DFT (PBEsol) predicts that the (100) face of ordered NiGe₀.₅Si₀.₅ [Pmn2₁, No. 31] (10.1 Å thick film) has a surface energy per unit area of 1.90 J m-2.
DFT (PBEsol) gives the (001) surface of rock-salt TiC [Fm-3m] (6.4 Å film) a D(E) averaged from about 0.2 eV below to about 0.2 eV above E_F of 0.196 states/eV per atom.
vdW-DF-C09 gives the (100) surface of SnPb3Se2Te2 [C2/m] (21.6 Å film) (remark: doubtful: it includes the strain energy of another functional's geometry) a surface energy per unit area of 0.59 J m-2.
r2SCAN meta-GGA gives Al₃PAs₂ [Imm2, No. 44] a lattice parameter a of 3.967 Å, a b-axis length of 11.88 Å and a c lattice constant of 5.607 Å.
DFT (PBE) predicts that the (010) face of PtPdSe₄ [P2₁/c, No. 14] (11.8 Å thick film) (remark: doubtful: it includes the strain energy of another functional's geometry) has a surface energy per unit area of 0.51 J m-2.
HSE06@PBE predicts that the (11-20) surface of InAl2As3 [P3m1] (8.3 Å film) has a calculated minimum vertical band gap of 2.003 eV.
SevenNet-l3i5 (machine-learned potential) predicts that HgZnSeTe [R3m, No. 160] has a G_VRH of 15.13 GPa, an aggregate Young's modulus Y (VRH) of 40.45 GPa, an elastic stiffness constant C11 of 66.45 GPa, an elastic stiffness constant C12 of 32.01 GPa, an elastic stiffness constant C13 of 25.75 GPa and an elastic stiffness constant C33 of 72.19 GPa.
DFT (PBE) gives Se substituting for Sb (next to 1 Ga and 3 In) in InGa2AsSb2 [P3m1] (1 in 8) a D(E) averaged from about 0.4 eV below to about 0.4 eV above E_F of 0.121 states/eV per atom.
HSE03 gives Pt_Mn in Li₃MnO₂F₂ [Cmmm, No. 65] (substitution level 1/4) a calculated largest eigenvalue gap in the neighborhood of the Fermi level of 1.205 eV, a calculated E_LUMO − E_HOMO of 0.278 eV, a net spin magnetisation per cell of 3 μB and a highest spin moment of any atom of 3.717 μB.
DFT (PBE) gives Ti_Ba (q = 0) in tetragonal BaTiO₃ [P4mm, No. 99] (40 atoms per supercell) a mean radial shift ⟨Δr⟩ of the defect's first neighbours (negative if inward) of -0.046 Å and a maximum host-atom displacement of 0.188 Å.
r2SCAN meta-GGA gives Te substituting for P in SrCuP [P63/mmc] (1 in 8) a lattice parameter a of 4.129 Å, a c lattice constant of 8.697 Å, an average distance from the impurity site to the 3 nearest atoms of 2.625 Å and a change in average atomic volume of 3.430 %.
DFT (PBEsol) gives Mo₃CrN₄ [P-6m2, No. 187] a D(E) averaged from about 0.4 eV below to about 0.4 eV above E_F of 0.537 states/eV per atom.
PET-OMat-S (machine-learned potential) gives ScCo2Si2 [I4/mmm] an atomic volume of 13.7 Å³/atom.
r2SCAN+SOC predicts that WGeSi [I4mm, No. 107] (remark: doubtful: it includes the strain energy of another functional's geometry) has an E_f of -0.04 eV per atom.
DFT (PBEsol) gives the (001) face of TaW₂ [Fmmm, No. 69] (13.5 Å thick film) a surface energy per unit area of 3.49 J m-2.
DFT (PBEsol) gives FeSb2 [Pnnm] a lattice parameter a of 5.776 Å, a b-axis length of 6.428 Å, a c lattice constant of 3.118 Å, a theoretical density of 8.588 g/cc, a mean nearest-neighbor separation of 2.525 Å and a minimum atomic pair distance r_min of 2.525 Å. When it is measured, a = 5.833, b = 6.538, c = 3.197 Å (diffraction, on the paper's own axes) and the density is 8.16 g/cm³ (loellingite, 298 K).
DFT (PBE) predicts that the (11-20) face of ordered Na₀.₅K₀.₅Cl [R-3m, No. 166] (4.3 Å thick film) has a surface energy per unit area of 0.20 J m-2.
DFT (PBEsol) gives a film with its surfaces parallel to the (001) planes of CdO (≈7 Å thick, Cd → Mn substitution at the outermost Cd sites) a D(E) averaged from about 0.2 eV below to about 0.2 eV above E_F of 0.078 states/eV per atom, a near-E_F spin polarization of 95.02 % and a highest spin moment of any atom of 4.380 μB.
r2SCAN meta-GGA gives V_Ru (q = 0) in MoRu₃ [P6₃/mmc, No. 194] (24 atoms per supercell) a mean radial shift ⟨Δr⟩ of the defect's first neighbours (negative if inward) of -0.012 Å and a maximum host-atom displacement of 0.050 Å.
vdW-DF-cx predicts that HfNbCP [P4/mmm] has an atomic volume of 14.2 Å³/atom.
r2SCAN meta-GGA gives Mg_Al (site 1 of 4) in Al₂GaN₃ [P3m1, No. 156] (substitution level 1/16) (remark: doubtful: the moment doesn't fit the electron count, so bands are partly filled on this k-mesh) a calculated largest eigenvalue gap in the neighborhood of the Fermi level of 3.435 eV and a calculated E_LUMO − E_HOMO of 0.000 eV. Experiment gives Al2GaN3 (alloy, P63mc) a band gap of 4.87 eV (film, optical transmittance and reflectance).
HSE06@PBE predicts that the (100) face of NaLaCd₄P₄ [P2/m, No. 10] (14.0 Å thick film) has a calculated VBM–CBM gap of 1.63 eV.
DFT (PBE) predicts that the (10-10) face of NiAs-type VP (10.9 Å thick film) has a surface energy per unit area of 1.62 J m-2.
HSE06@PBE predicts that the (0001) face of A-La₂O₃ (6.0 Å thick film) has a VBM depth below vacuum of 6.67 eV.